Computed values

- Al₃NPSb [Cm, no. 8], (010) surface, slab thickness = 5.4 Å: PBEsol surface energy σ 0.80 J/m2
- TaMoN₂ [P3, no. 143], V_Mo⁰ (site 2 of 3), pure-element reservoirs, 36-atom supercell: PET-OMAD-S (machine-learned potential) defect formation energy 0.37 eV
- magnesium metasilicate [C2/m, no. 12], (100) surface, slab thickness = 5.2 Å: SevenNet-l3i5 (machine-learned potential) surface energy σ 0.87 J/m2
- Li₃AgAuF₅ [Imm2, no. 44]: PBE (remark: doubtful) density of states N(E) averaged over approximately E_F ± 0.4 eV 0.173 states/eV per atom
- antimony selenide [Pnma, no. 62]: PBE+D3(BJ) lattice parameter a 11.68 Å, unit cell dimension b 3.990 Å, c 11.31 Å; vs measured: a = 11.775, b = 3.975, c = 11.626 Å (orthorhombic, 300 K, Pnma setting, powder XRD, on the paper's own axes)
- Al2PAs [Pmc21]: PBE lattice parameter a 3.964 Å, unit cell dimension b 6.866 Å, c 6.509 Å, mass density 2.997 g/cm3, avg. NN distance r_NN 2.408 Å, mean nearest-neighbour (NN) distance of phosphorus for a coordination number of 4 2.394 Å
- α-quartz germanium dioxide [P3₂21, no. 154]: PBEsol0 calculated energy band gap 6.00 eV; vs measured: band gap = 6.6 eV (hexagonal, quartz type)
- alpha′-Ag₃In, (111) surface, slab thickness = 4.9 Å: PET-OMAD-S (machine-learned potential) surface energy σ 0.78 J/m2
- Al₅Sb₃As₂ [Imm2, no. 44]: PBEsol lattice parameter a 4.225 Å, unit cell dimension b 21.10 Å, c 5.966 Å, mass density 4.059 g/cm3, avg. NN distance r_NN 2.530 Å, mean nearest-neighbour (NN) distance of antimony for a coordination number of 4 2.652 Å
- Ba₂Ag₂CS [P6̄m2, no. 187], N_C, 1/4 substitution: PBEsol lattice parameter a 4.266 Å, c 9.049 Å, mean dopant–neighbour distance over the 3 closest atoms 2.888 Å, change in cell volume per atom 2.765 %
- epsilon-Cu₃Sn [Pmmn, no. 59], (100) surface, slab thickness = 4.3 Å: PBE+D3(BJ) (remark: doubtful: it includes the strain energy of another functional's geometry) surface energy σ 1.40 J/m2
- CdHgS₂ [P3m1, no. 156], (112̄0) surface, slab thickness = 6.2 Å: PBEsol ionisation energy 5.95 eV
- In₄AlP₄As [R3m, no. 160], (112̄0) surface, slab thickness = 6.2 Å: PBEsol avg. NN distance r_NN 2.484 Å, film thickness t from the outermost nuclear positions 4.872 Å, minimum interatomic distance 2.321 Å
- CdHgZn₂Se₂S₂ [Pm, no. 6]: PBEsol+D3 (remark: doubtful: it includes the strain energy of another functional's geometry) alloy formation enthalpy from the Pm parent compounds CdHgZn₂S₄ and CdHgZn₂Se₄ 6.573 meV/atom
- B1 indium nitride, (001) surface, slab thickness = 7.0 Å: LDA (VWN) density of states N(E) averaged over approximately E_F ± 0.2 eV 0.193 states/eV per atom
- Ge₂BiSbS₅ [Cm, no. 8]: PET-OMat-S (machine-learned potential) (remark: doubtful: the cell and its end members may not have kept one structure) alloy formation enthalpy from the Cm parent compounds Ge₂Sb₂S₅ and Ge₂Bi₂S₅ 1.651 meV/atom
- Ga4Al2N3P3 [P3m1], S substituting for P (site 1 of 3), 1 in 9: LDA (remark: doubtful) net magnetic moment of the simulation cell (spin only) 0.000 μ_B, highest spin moment of any atom 0.000 μ_B
- ZrGe5N8 [R-3m]: LAK calculated maximum bandgap in the neighbourhood of the Fermi energy 1.798 eV, calculated E_LUMO − E_HOMO 1.798 eV
- ScTaO4 [Pc]: r2SCAN E_f -3.46 eV per atom
- Bi2Sb2Se3Te3 [C2/m]: PET-MAD-S 1.6+D3(BJ) (machine-learned potential) frequency of the lowest Γ-point optical mode (negative values denote imaginary frequencies) 42.90 1/cm
- WMoN₂ [P3m1, no. 156], V_Mo⁰ (site 1 of 2), pure-element reservoirs, 32-atom supercell: PBE defect formation energy 0.40 eV
- CdMnTe₂ [Cm, no. 8]: LDA calculated maximum bandgap in the neighbourhood of the Fermi energy 1.004 eV, calculated E_LUMO − E_HOMO 1.004 eV; vs measured: CdMnTe2 (alloy, F-43m): band gap = 2.1 eV (293 K, optical absorption edge)
- Pb₂SeTe [R3̄m, no. 166], (112̄0) surface, slab thickness = 4.4 Å: PBE (remark: doubtful: it includes the strain energy of another functional's geometry) surface energy σ 0.17 J/m2
- WMoSe2Te2 [Cm], sheet, 1 layer: HSE06@PBE calculated direct band gap 1.812 eV